DFT results

PBEsol predicts that a MoAs2(100) slab (C2/m) (7.9 Å thick film) has a work function of 4.57 eV.

r2SCAN predicts that NaInO2 (R-3m) has a theoretical band gap of 2.66 eV. In the lab, NaInO2 (R-3m) shows a band gap of 3.9 eV (rhombohedral delafossite, powder, diffuse reflectance spectroscopy).

PBE+D3(BJ) gives a sheet of MoReS4 (Cm) (N = 3 layers) a work function of 4.41 eV.

PBE predicts that a substitutional Cl impurity at the O site (next to 1 Cu, 1 Ga and 2 In) in ordered CuIn0.5Ga0.5O2 (Pnnm) (6.25% Cl doping) has a lattice constant a of 5.655 Å, a lattice constant b of 11.74 Å, a lattice constant c of 3.207 Å, a mean distance from the doped site to its 4 nearest neighbours of 2.557 Å and a change in volume per atom of 3.741 %.

HSE06@PBE predicts that a HfGeO4(100) slab (Cmmm) (12.9 Å thick film) has a theoretical smallest direct gap of 2.918 eV.

PBEsol predicts that the (11-20) surface of TaAs (P-6m2) (6.8 Å film) has an ionization energy of 4.58 eV.

PBE gives neutral interstitial N in Nowotny–Juza LiZnN (supercell of 48 atoms) a net spin moment of the cell of 1.074 μB and a largest spin moment on one atom of 0.319 μB.

PBEsol predicts that a substitutional Bi impurity at the Cd site in ordered Mg0.5Cd0.5Se0.25Te0.75 (C2) (1 in every 8 substituted) has a theoretical widest gap near the Fermi level of 0.967 eV and a theoretical gap between filled and empty levels of 0.000 eV.